DFT results

1. EuFe4B4 (P4_2/n, No. 86): PBE+U atomic volume 10.6 Å3/atom
2. AgO (P4_2/mmc, No. 131), biaxially strained by -1.6% in the (001) plane: PET-OMAD-S (machine-learned potential) (remark: without LO-TO splitting) top zone-centre optical mode 494 cm^-1
3. CdZnSn2Sb4 (Aem2, No. 39): DFT-LDA (remark: doubtful: it includes the strain energy of another functional's geometry) total-energy difference E − E(ordered I-4) 17.87 meV per atom
4. ZrTiSi4 (P2/c, No. 13): DFT-LDA calculated bandgap 0.00 eV
5. Ni5CuSn6 (P-3m1, No. 164): GGA-PBEsol density ρ 8.710 g cm⁻³, nearest-neighbor distance averaged over all atoms 2.545 angstrom, lattice parameter a 3.959 angstrom, lattice constant c 15.02 angstrom, average nearest-neighbor distance at the 8-coordinate Ni site 2.573 angstrom
6. VMoH (Cm): PET-OMat-S (machine-learned potential) Voigt–Reuss–Hill shear modulus 64.60 GPa, aggregate Young's modulus Y (VRH) 175.6 GPa, Hill-averaged Poisson ratio 0.359, longitudinal sound velocity v_l (polycrystalline) 6.161 km s⁻¹, transverse acoustic velocity v_T in polycrystalline form 2.890 km s⁻¹, Debye temperature from elastic wave velocities 441.1 K
7. AuGaSSe (Cm), -1% biaxial strain in the (001) plane: PBE+D4 (remark: doubtful) DOS within ~0.2 eV of E_F 0.135 states/eV per atom
8. Zr2CN (P4/mmm, No. 123), biaxially strained by +1.2% in the (001) plane: GGA-PBE calculated bandgap 0.00 eV
9. wurtzite GaN (P63mc): HSE03 calculated direct gap E_g,dir 3.011 eV [expt.: band gap = 3.3 eV (298 K)]
10. Al2GaPAs2 (Immm), at 2 GPa: GGA-PBEsol atomic volume 17.2 Å3/atom
11. BiTe (P-3m1), -1.2% biaxial strain in the (0001) plane: GFN1-xTB (tight binding) atomic volume 30.7 Å3/atom [expt.: unstrained BiTe (P-3m1): volume = 33.89 Å³/atom (diffraction)]
12. Mg2GeSiO6 (Cc, No. 9), +2.4% biaxial strain in (010), no Poisson relaxation: HSE06@PBE calculated bandgap 5.04 eV